Simulation summary

Within PBE+D3(BJ), a Cl_S center (site 1 of 5) in Hf3S5Se (space group P3m1) (1 in 20) is found to have a substitution energy of -0.02 eV.
TaWCN (space group Cm) was studied in rSCAN (remark: doubtful: it includes the strain energy of another functional's geometry), where its ΔE_mix vs. Pmm2 TaWN2 and Pmm2 TaWC2 equals -196.2 meV atom⁻¹.
Within DFT (LDA), LaYO2I2 (space group Imma) is found to have a formation energy per atom of -3.14 eV/atom.
Within DFT-HSE06, the MgPb4SnS6 (110) surface (space group P2/m) (10.8 Å film) is found to have a valence band maximum below the vacuum level of 4.98 eV.
A freestanding sheet of Hf4SeS3Te4 was studied in DFT-PBEsol (remark: doubtful: it includes the strain energy of another functional's geometry), where its formation energy per atom equals -1.13 eV/atom.
Within AM05, O3-type NaCrS2 is found to have a computed largest energy gap near the Fermi level of 0.863 eV and a computed energy gap between occupied and unoccupied states of 0.863 eV.
ordered ZnS0.5Te0.5 (space group P-4m2) was studied in DFT-PBEsol, where its lattice parameter a equals 4.051 Å, its unit cell dimension c equals 5.695 Å, its density ρ equals 5.160 g/cm3, its average nearest-neighbour interatomic distance equals 2.428 Å and its mean bond length at the S site for 4-fold coordination equals 2.376 Å.
TaGe2 (space group P3212) was studied in vdW-DF-cx, where its D(E) averaged from about 0.4 eV below to about 0.4 eV above EF equals 0.321 states/eV per atom.
As measured, Ti (P63/mmc) has a work function of 4.45 eV ((0001) face). the omega-phase Ti (0001) surface (12.1 Å film) was studied in DFT-PBE, where its workfunction equals 3.33 eV.
Within DFT-PBEsol, KO3Cl phase II (space group R3m) is found to have an effective mass of electrons of 1.19 m_e.
Experimentally, H4NBr (P-43m) has a volume of 10.67 Å³/atom (diffraction). H4NBr (space group P-43m) was studied in PET-OMAD-S+D3(BJ) (machine-learned potential), where its V/N equals 10.0 Å³ per atom.
Within SevenNet-l3i5 (machine-learned potential), Zr2NiZnGe2 (space group Immm) is found to have a frequency of the lowest Γ-point optical mode (negative values denote imaginary frequencies) of 91.51 cm^-1.